DFT results

When BiMnTeO6 (C2/c) is calculated with derived from a Pourbaix diagram (r2SCAN+U, with tabulated energies of ions and oxides), the largest driving force per Mn atom to decompose in water at pH 0 from 1.23 to 1.8 V is 1.25 eV.
When MnSn2O6 (P-421m) is calculated with derived from a Pourbaix diagram (r2SCAN+U, with tabulated energies of ions and oxides), the largest driving force per Mn atom to decompose in water at pH 0 from 1.23 to 1.8 V is 1.08 eV.
We ran derived from a Pourbaix diagram (r2SCAN+U, with tabulated energies of ions and oxides) on beta-MnO2 (P42/mnm) and found that its largest driving force per Mn atom to decompose in water at pH 0 from 1.23 to 1.8 V is 0.68 eV.
We ran derived from a Pourbaix diagram (r2SCAN, with tabulated energies of ions and oxides) on MnNbO4 (P-1) (pH: 0) and found that its largest driving force per Mn atom to decompose in water at pH 0 from 1.23 to 1.8 V is 1.42 eV.